W₂MoGeSi₅ in Cm, +1% biaxial strain in the (100) plane | DFT-r2SCAN | a-axis lattice constant: 12.02 Å | b-axis lattice constant: 4.615 Å | c: 4.595 Å | crystallographic density Dx: 8.971 g/cm^3 | average nearest-neighbour interatomic distance: 2.591 Å | shortest Mo–X distance (X in the first shell): 2.583 Å
Cd₃Hg₃SeTe₅ in Cm, +2% uniaxial strain along [100] | DFT-PBEsol | a-axis lattice constant: 24.09 Å | b-axis lattice constant: 4.529 Å | c: 7.902 Å | crystallographic density Dx: 6.807 g/cm^3 | average nearest-neighbour interatomic distance: 2.765 Å | shortest Cd–X distance (X in the first shell): 2.792 Å
LuNi5 in P6/mmm | DFT-PBE | a-axis lattice constant: 4.837 Å | c: 3.959 Å | crystallographic density Dx: 9.697 g/cm^3 | average nearest-neighbour interatomic distance: 2.482 Å; vs measured: a = 4.832 Å
CsYHgSe₃ (cesium yttrium mercury selenide) in Cmcm, +1% biaxial strain in the (001) plane | DFT-r2SCAN | a-axis lattice constant: 4.316 Å | b-axis lattice constant: 16.31 Å | c: 11.09 Å | crystallographic density Dx: 5.609 g/cm^3 | average nearest-neighbour interatomic distance: 2.866 Å | shortest Hg–X distance (X in the first shell): 2.599 Å; vs measured: CsYHgSe3 (Cmcm): a = 4.223, b = 15.839, c = 10.997 Å (153 K, diffraction, on the paper's own axes); unstrained CsYHgSe3 (orthorhombic, Cmcm): density = 5.954 g/cm³ (single crystal, 153 K, calculated from X-ray cell)
SrGeO3 in R32, at 20 GPa | DFT-PBE | a-axis lattice constant: 5.559 Å | c: 13.02 Å | crystallographic density Dx: 5.955 g/cm^3 | average nearest-neighbour interatomic distance: 1.983 Å | shortest O–X distance (X in the first shell): 1.908 Å | longest O bond length in the first coordination shell: 1.945 Å; vs measured: SrGeO3 (triclinic, P-1) at ambient pressure: density = 4.47 g/cm³ (direct density measurement)
Sb2V2P3Cl3 in Pmm2, at 1.5 GPa | DFT-PBEsol | a-axis lattice constant: 3.341 Å | b-axis lattice constant: 8.954 Å | c: 6.938 Å | crystallographic density Dx: 4.357 g/cm^3 | average nearest-neighbour interatomic distance: 2.364 Å | shortest Sb–X distance (X in the first shell): 2.634 Å
rutile magnesium fluoride in P4₂/mnm, -0.8% biaxial strain in the (001) plane | DFT-PBE | a-axis lattice constant: 4.647 Å | c: 3.100 Å | crystallographic density Dx: 3.091 g/cm^3 | average nearest-neighbour interatomic distance: 1.994 Å | shortest Mg–X distance (X in the first shell): 1.994 Å | longest Mg bond length in the first coordination shell: 2.018 Å; vs measured: unstrained MgF2 (P42/mnm): density = 3.18 g/cm³ (Irtran-1); unstrained MgF2 (tetragonal, P42/mnm): a = 4.621 Å
h-boron nitride in P6₃/mmc, at 3 GPa | rev-vdW-DF2 | a-axis lattice constant: 2.503 Å | c: 6.168 Å | crystallographic density Dx: 2.463 g/cm^3 | average nearest-neighbour interatomic distance: 1.445 Å | shortest N–X distance (X in the first shell): 1.445 Å | longest N bond length in the first coordination shell: 1.445 Å; vs measured: BN (graphite-like, P63/mmc) at ambient pressure: density = 2.25 g/cm³ (crystal specific gravity); BN (hexagonal (h-BN), P63/mmc) at ambient pressure: a = 2.504, c = 6.666 Å
InAlN₂ (indium aluminum nitride) in P3m1, -1% uniaxial strain along [0001] | DFT-PBEsol | a-axis lattice constant: 3.316 Å | c: 5.394 Å | crystallographic density Dx: 5.489 g/cm^3 | average nearest-neighbour interatomic distance: 1.949 Å | shortest In–X distance (X in the first shell): 2.091 Å | longest In bond length in the first coordination shell: 2.167 Å
In₂SbAs in Cm, R3m order | DFT-PBEsol | a-axis lattice constant: 7.723 Å | b-axis lattice constant: 13.38 Å | c: 7.737 Å | crystallographic density Dx: 5.635 g/cm^3 | average nearest-neighbour interatomic distance: 2.685 Å
Ga₂BAs₃ in P3m1 | DFT-PBE | a-axis lattice constant: 3.862 Å | c: 9.563 Å | crystallographic density Dx: 5.040 g/cm^3 | average nearest-neighbour interatomic distance: 2.291 Å | shortest As–X distance (X in the first shell): 2.080 Å | longest As bond length in the first coordination shell: 2.489 Å
Ti3VSi3Ge in Pm, -1% biaxial strain in the (010) plane | DFT-PBEsol | a-axis lattice constant: 4.246 Å | b-axis lattice constant: 3.568 Å | c: 7.407 Å | crystallographic density Dx: 5.207 g/cm^3 | average nearest-neighbour interatomic distance: 2.547 Å | shortest V–X distance (X in the first shell): 2.485 Å
In₂Ga₂PSbAs₂ in C2, +1% uniaxial strain along [010] | DFT-PBE | a-axis lattice constant: 13.28 Å | b-axis lattice constant: 6.101 Å | c: 6.022 Å | crystallographic density Dx: 5.105 g/cm^3 | average nearest-neighbour interatomic distance: 2.514 Å | shortest P–X distance (X in the first shell): 2.410 Å
HfZr₂Ti₂N₅ (hafnium zirconium titanium nitride) in Immm, -0.5% biaxial strain in the (001) plane | DFT-PBEsol | a-axis lattice constant: 3.105 Å | b-axis lattice constant: 4.403 Å | c: 15.70 Å | crystallographic density Dx: 8.151 g/cm^3 | average nearest-neighbour interatomic distance: 2.179 Å | shortest Hf–X distance (X in the first shell): 2.183 Å
Y₃AlO₆ (yttrium aluminum oxide) in R3 | DFT-PBEsol | a-axis lattice constant: 5.522 Å | c: 14.18 Å | crystallographic density Dx: 5.184 g/cm^3 | average nearest-neighbour interatomic distance: 2.032 Å | shortest Y–X distance (X in the first shell): 2.165 Å | longest Y bond length in the first coordination shell: 2.376 Å
Cd7S5Se2 in R3m | DFT-PBEsol | a-axis lattice constant: 4.174 Å | c: 71.66 Å | crystallographic density Dx: 5.091 g/cm^3 | average nearest-neighbour interatomic distance: 2.545 Å